Calculated properties

According to MACE-MPA-0 (machine-learned potential), cubic TiO₂ (titanium(IV) oxide) (Fd-3m) has a volume of 24.9 Å³ per atom. When TiO2 (P42/mnm) is measured, the volume is 10.41 Å³/atom (diffraction).